zinc-blende beryllium polonide was studied in HSE06, where its energy of formation equals -0.18 eV per atom. Within r²SCAN, PtAg (Fd-3m) is found to have an energy of formation of -0.07 eV per atom. Within r²SCAN, hexagonal LuRh$_6$SiP$_3$ (P$\bar{6}$m2, #187) is found to have an energy of formation of -1.01 eV per atom. Within r2SCAN+rVV10, monoclinic GdIBrCl (C2/m, #12) is found to have an energy of formation of -2.11 eV per atom. Within r2SCAN+rVV10, CsSrSb (P4/nmm) is found to have an energy of formation of -1.00 eV per atom. rhombohedral ScAl(BO$_3$)$_2$ (R$\bar{3}$, #148) was studied in r²SCAN, where its energy of formation equals -3.12 eV per atom. Within r²SCAN, orthorhombic DyThAsS$_2$ (Pnma, #62) (no spin) is found to have an energy of formation of -2.00 eV per atom. Within r²SCAN, rhombohedral Tb$_5$Al$_4$C$_6$H$_2$ (R3m, #160) is found to have an energy of formation of -0.46 eV per atom. orthorhombic LiInGeO$_4$ (Pnma, #62) was studied in r2SCAN+rVV10, where its energy of formation equals -2.02 eV per atom. orthorhombic NaVO$_3$·H$_2$O (Pna2$_1$, #33) was studied in r²SCAN, where its energy of formation equals -1.92 eV per atom. orthorhombic CsCu$_2$NbTe$_4$ (Pma2, #28) was studied in r2SCAN+rVV10, where its energy of formation equals -0.55 eV per atom. Within r²SCAN, triclinic Be$_3$Ga$_7$AlI$_{16}$ (P1, #1) is found to have an energy of formation of -0.49 eV per atom. Within r²SCAN, cubic BaZrO3 (Pm-3m) is found to have an energy of formation of -3.60 eV per atom. Measurements on it find a formation enthalpy of -1780 kJ/mol (298 K, Barin's thermochemical tables). cubic MgPd$_2$Ga (Fm$\bar{3}$m, #225) was studied in r²SCAN, where its energy of formation equals -0.71 eV per atom. Within r2SCAN+rVV10, ThSb2 (P4/nmm) is found to have an energy of formation of -0.93 eV per atom. cubic beryllium aluminium oxide (BeAl$_2$O$_4$) (Fd$\bar{3}$m, #227) was studied in r2SCAN+rVV10, where its energy of formation equals -3.23 eV per atom. As measured, BeAl2O4 (chrysoberyl, Pnma) has a formation enthalpy of -2300.8 kJ/mol (298.15 K). Within r²SCAN, hexagonal AcAl$_{11}$SiO$_{17}$N$_2$ (P6$_3$mc, #186) is found to have an energy of formation of -3.10 eV per atom. Within r²SCAN, Cs2CuHS2 (P21/m) is found to have an energy of formation of -0.90 eV per atom. tetragonal PrMg$_{12}$ (I4/mmm, #139) was studied in r²SCAN, where its energy of formation equals -0.06 eV per atom. orthorhombic Ga$_3$Al$_2$Ge$_3$Te$_4$ (Pmn2$_1$, #31) was studied in r2SCAN+rVV10, where its energy of formation equals -0.27 eV per atom. Within r²SCAN, monoclinic Pd$_5$As (C2/m, #12) is found to have an energy of formation of -0.27 eV per atom. monoclinic Bi$_5$SbO$_8$(PO$_4$)$_2$ (P2, #3) was studied in r2SCAN+rVV10, where its energy of formation equals -1.68 eV per atom. tetragonal LaRhSi (P4/nmm, #129) was studied in r2SCAN+rVV10, where its energy of formation equals -1.00 eV per atom. Within r2SCAN+rVV10, triclinic Rb$_3$SbTe$_4$ (P1, #1) is found to have an energy of formation of -0.79 eV per atom.